C1 Hf2 N2 V2 [Imm2] was studied in GGA-PBEsol, where its density of states N(E) averaged over approximately E$_F$ ± 0.2 eV equals 0.571 states/eV per atom, its polycrystalline shear modulus in the Voigt-Reuss-Hill approximation equals 131.2 GPa, its Young's modulus (Voigt–Reuss–Hill average) equals 332.3 GPa, its Hill-averaged Poisson ratio equals 0.266, its v$_L$ (polycrystal) equals 6.331 km s⁻¹ and its v$_t$ (polycrystal) equals 3.573 km s⁻¹.
Within r²SCAN, Ag1 Cu5 [P4/mmm] (under an applied pressure of 5 GPa) is found to have a lowest optical phonon frequency at Γ (imaginary shown as negative) of 85.79 cm^-1.
Cl4 Cs1 Rb2 Tl1 [P2/m] was studied in r²SCAN, where its lowest optical phonon frequency at Γ (imaginary shown as negative) equals 26.51 cm^-1, its ε$_∞$ (isotropic average) equals 2.600 and its orientationally averaged refractive index in the long-wavelength limit equals 1.613.
Tl2H2I3Br [Fmm2] was studied in PET-MAD-S 1.6 (machine-learned potential), where its cell volume per atom equals 32 A^3/atom.
Pb2SeTe [R-3m] was studied in r²SCAN, where its cell volume per atom equals 32 A^3/atom.
Within r2SCAN+D3(BJ), Mg2Zn2S3Te [Amm2] (-3.6% uniaxial strain along [010]) is found to have a calculated bandgap of 1.6 eV.
Within GGA-PBEsol, Ca1 Mg3 N6 Ta2 [P1] (with the lattice vectors of CaMg$_3$As$_2$N$_6$) is found to have a low-frequency dielectric constant of 9.
ordered Ba$_{0.5}$Sr$_{0.5}$RhCoAs$_2$ [C222] was studied in PET-OMat-S (machine-learned potential), where its E$_{form}$ equals -0.7 eV/atom.
TiNbTaN3 [Cm] was studied in GGA-PBEsol, where its E$_{form}$ equals -1.4 eV/atom.
In the lab, unstrained ZnGeP2 (I-42d) shows a highest zone-centre phonon of 399 cm⁻¹ (optical phonon spectroscopy). Within r²SCAN, chalcopyrite-type zinc germanium diphosphide ((110) plane strained biaxially by -0.5%) (remark: without LO-TO splitting) is found to have a highest phonon wavenumber at q = 0 (without LO–TO splitting) of 398 cm^-1.
Within r²SCAN, Ba1 N4 Si2 Zn1 [I$\bar{4}$] is found to have a theoretical density of 5.160 g/cm³, an average nearest-neighbor distance ⟨d$_{NN}$⟩ of 1.925 angstrom, a unit-cell edge length a of 5.088 angstrom, a lattice parameter c of 7.828 angstrom and an average of the 4 shortest interatomic distances from the Ba site of 2.553 angstrom.
Ga1 Mn1 Rh2 [Fm$\bar{3}$m] was studied in optB86b-vdW, where its magnetic moment per atom equals 1.0 μB per atom.